Computed values

Fe3CoSi4 [R3, no. 146], +2.4% biaxial strain parallel to (0001); DFT-PBEsol; density of states within about 0.2 eV of the Fermi level 0.758 states/eV per atom; spin polarisation near the Fermi level -17.74 %; largest spin moment on one atom 0.843 μB; energy relative to the unstrained cell 15.98 meV/atom; mean in-plane stress, positive in tension 9.574 GPa
Mg3CdHfO6 [R3m, no. 160]; DFT-r2SCAN; calculated band gap 0.00 eV
Hf5Ru3 [P4/mmm, no. 123]; TPSS; calculated band gap 0.00 eV
ScNbCo4 [F-43m, no. 216]; MACE-MPA-0 (machine-learned potential); shear modulus (Hill average) 60.23 GPa; Young's modulus (Hill average) 161.6 GPa; elastic constant C11 234.8 GPa; elastic constant C12 137.4 GPa; elastic constant C44 69.45 GPa; Poisson's ratio (Hill average) 0.341
Pt6Zn3Al2Ga [Cmmm, no. 65]; DFT-r2SCAN; formation energy -0.77 eV/atom
Au3Cu7 [C2/m, no. 12]; vdW-DF; density of states within about 0.2 eV of the Fermi level 0.269 states/eV per atom
Li4SnS4 [I-42m, no. 121]; DFT-PBEsol; density 2.413 g/cm³; mean distance to the nearest neighbour 2.432 Å; lattice constant a 6.039 Å; lattice constant c 10.37 Å; mean distance from the Sn site to its 4 nearest neighbours 2.372 Å; vs lab value: Li4SnS4 (orthorhombic, Pnma): density 2.6 g/cm³ (100 K, X-ray density)
CaLaZn [I4mm], +0.8% uniaxial strain along [100]; MACE-MPA-0 (machine-learned potential); volume 31.1 Å³/atom
LaAgSeSO8 [P3m1, no. 156], +1.2% biaxial strain parallel to (0001); DFT-r2SCAN; energy relative to the unstrained cell 1.032 meV/atom; mean in-plane stress, positive in tension 1.063 GPa
Magnéli phase W18O49, -0.75% biaxial strain parallel to (001); DFT-r2SCAN; lattice constant a 13.95 Å; lattice constant b 3.757 Å; lattice constant c 17.79 Å; density 7.784 g/cm³; mean distance to the nearest neighbour 1.880 Å; shortest distance from W to its first shell of neighbours 1.777 Å; vs lab value: W18O49 (P2/m): a = 18.318, b = 3.783, c = 14.028 Å (diffraction structure refinement, on the paper's own axes); W18O49 (γ-tungsten oxide (WO2.72), monoclinic, P2/m): density 7.78 g/cm³ (X-ray)
C30H12S4 [P-1, no. 2]; rVV10 (remark: without LO-TO splitting); highest zone-center phonon frequency 3178 cm-1
RuYF6 [R-3m, no. 166]; DFT-PBEsol (remark: without LO-TO splitting); highest zone-center phonon frequency 629 cm-1
Mg6ZnAl [Amm2]; MACE-MPA-0 (machine-learned potential); formation energy -0.01 eV/atom
V3WCN2 [Imm2, no. 44], -2.4% biaxial strain parallel to (010); PET-OMAD-S (machine-learned potential); volume 9.4 Å³/atom
HP3-SiS2, P = 3 GPa; DFT-r2SCAN; hole mass (harmonic mean over directions) 0.992 m_e
Hg4PbSe4Te [Imm2, no. 44]; DFT-r2SCAN; formation energy -0.23 eV/atom